| formula | space group | system | functional | remark | result | experimental value |
|---|---|---|---|---|---|---|
| In2SeS | P-6m2 | ε_biax = -0.75% in the (0001) plane | PBE+D3(BJ) | - | cell parameter a 3.926 Å; length of lattice vector c 16.56 Å; mass density 5.117 g/cm3; avg. NN distance r_NN 2.591 Å; minimum first-shell coordination distance d_min of S 2.546 Å; longest S–neighbour distance in the first coordination sphere 2.546 Å | - |
| K4AgAuSbAs | Cm | ε_biax = -0.75% in the (001) plane | PBEsol | - | cell parameter a 7.820 Å; b-axis length 10.11 Å; length of lattice vector c 6.206 Å; mass density 4.452 g/cm3; avg. NN distance r_NN 2.968 Å; minimum first-shell coordination distance d_min of Ag 2.521 Å | - |
| TiGe | P63/mmc | - | MACE-MPA-0 (machine-learned potential) | - | wavenumber of the lowest-lying optical phonon at the Brillouin zone centre (negative if imaginary) 85.05 1/cm | - |
| SnSi2O6 | C2 | - | PW91 | - | mean atomic volume 14.9 A^3/atom | - |
| FeMn2CSn | P4/mmm | - | r2SCAN | - | magnetization M 1.84 μB/atom | - |
| YSc2N3 | P-3m1 | -1.6% biaxial strain in the (0001) plane | PBE | - | mean atomic volume 12.3 A^3/atom | - |
| Ca | Im-3m | - | PET-MAD-S 1.6 (machine-learned potential) | - | mean atomic volume 42.8 A^3/atom | Ca (Fm-3m): volume = 43.63 Å³/atom (299 K, diffraction) |
| rock salt silicon carbide | Fm-3m | - | PET-OMat-S (machine-learned potential) | - | mean atomic volume 8.4 A^3/atom | SiC (51-layer polytype, R3m): volume = 10.34 Å³/atom (diffraction) |
| Mg2GeSiO6 | R3 | - | PBEsol | - | calculated energy band gap 4.66 eV | - |
| Ga3AlN4 | Pm | ε_biax = -2.25% in the (001) plane | PBEsol | - | calculated minimum direct band gap 2.527 eV | Ga3AlN4 (alloy, P63mc): band gap = 3.95 eV (film, 106 nm, 300 K, spectroscopic ellipsometry) |
| KMnBi | P4/nmm | - | PET-OMat-S (machine-learned potential) | - | shear modulus (VRH average) 11.30 GPa; E_VRH 28.26 GPa; polycrystalline Poisson's ratio ν (Hill average) 0.251; aggregate compressional wave velocity V_P 2.579 km/s; polycrystalline shear wave velocity 1.488 km/s; Debye temperature (elastic) 153.5 K | - |
| Pt2S3Se | P3m1 | - | optB88-vdW | - | calculated energy band gap 0.50 eV | - |
| TaV3O8 | Cmmm | +1.6% biaxial strain in the (100) plane, other dimensions held | PBEsol | - | maximum spin magnetic moment on a single atom 1.347 μB; energy relative to the unstrained structure 9.510 meV atom⁻¹; average of the two in-plane principal stresses (tension taken as positive) 9.298 GPa | - |
| sodium hexafluoroantimonate (NaSbF6) | Fm-3m | +1.6% [110] uniaxial strain, lateral dimensions fixed | r2SCAN | doubtful | harmonic mean of the directional hole effective masses 5.626 m_e | - |
| YInN2 | C2/m | chemically ordered, C2/m | PET-OMat-S (machine-learned potential) | - | formation energy per atom -0.76 eV per atom | - |
| Ga3AlO6 | Cm | - | revTPSS | doubtful: it includes the strain energy of another functional's geometry | formation energy per atom -2.17 eV per atom | - |
| BPO4 | I-4 | at 15 GPa | PBE0 | - | calculated energy band gap 10.61 eV | - |
| Na2PbPBr | Cmmm | - | PET-OMAD-S (machine-learned potential) | - | mean atomic volume 28.3 A^3/atom | - |
| NaAg2PS4 | I-42m | - | HSE06@PBE | - | calculated energy band gap 2.84 eV | - |
| LaAgO3 | Pm-3m | - | revPBE | - | E − E(R-3c) 192.7 meV atom⁻¹ | - |
| PdCoO2 delafossite | - | ε_biax = +1% in the (0001) plane | LDA | doubtful | DOS near E_F (about ±0.2 eV) 0.179 states/eV per atom; mean Fermi velocity ⟨v_F⟩ 4.691 10⁵ m/s | - |
| SnHgSe2 | Cm | ε_biax = +0.5% in the (001) plane | PBE+D3(BJ) | - | mean atomic volume 26.3 A^3/atom | - |
| GeSi2N4 | Cc | ε_biax = -0.5% in the (010) plane | HSE06@PBE | - | calculated energy band gap 4.64 eV | - |
| Ge4SSe3 | Pm | ε_biax = -1% in the (001) plane | HSE06@PBE | - | calculated energy band gap 1.09 eV | GeS0.25Se0.75 (alloy, Pnma): band gap = 1.27 eV (nanostructure, diffuse reflectance) |
| anti-CdCl2-type cesium oxide | - | ε_biax = -1.2% in the (0001) plane | PBEsol | - | wavenumber of the lowest-lying optical phonon at the Brillouin zone centre (negative if imaginary) 50.92 1/cm; mean electronic dielectric constant ε_∞ 4.720; n_avg (long-wavelength limit, mean over directions) 2.172 | - |
| Ga8Te2Se5S | P3m1 | -1.5% uniaxial strain along [11-20] | PBE+D3(BJ) | - | energy relative to the unstrained structure 1.592 meV atom⁻¹; applied uniaxial stress (σ > 0 for tension) -1.265 GPa | - |
| Sn3SeTe2 | P-3m1 | -1.5% biaxial strain in the (0001) plane | PET-OMAD-S (machine-learned potential) | - | wavenumber of the lowest-lying optical phonon at the Brillouin zone centre (negative if imaginary) 28.40 1/cm | - |
| gallium phosphate (GaPO4) | I-4 | using the AlPO4 cell parameters | HSE06 | - | calculated minimum direct band gap 6.677 eV | unstrained GaPO4 (P3121): band gap = 7.1 eV |
| SnSiO4 | P-3m1 | - | SevenNet-0 (machine-learned potential) | - | formation energy per atom -1.86 eV per atom | - |
| EuSnN2 | P3m1 | - | PBE | - | cell parameter a 3.752 Å; length of lattice vector c 6.030 Å; mass density 6.748 g/cm3; avg. NN distance r_NN 2.171 Å; minimum first-shell coordination distance d_min of Eu 2.325 Å; longest Eu–neighbour distance in the first coordination sphere 2.520 Å | - |
| HfMoC | Pnma | - | PBEsol | - | mean atomic volume 13.9 A^3/atom | - |
| TlNiSb2 | P-4m2 | - | vdW-DF-cx | - | wavenumber of the lowest-lying optical phonon at the Brillouin zone centre (negative if imaginary) 43.04 1/cm | - |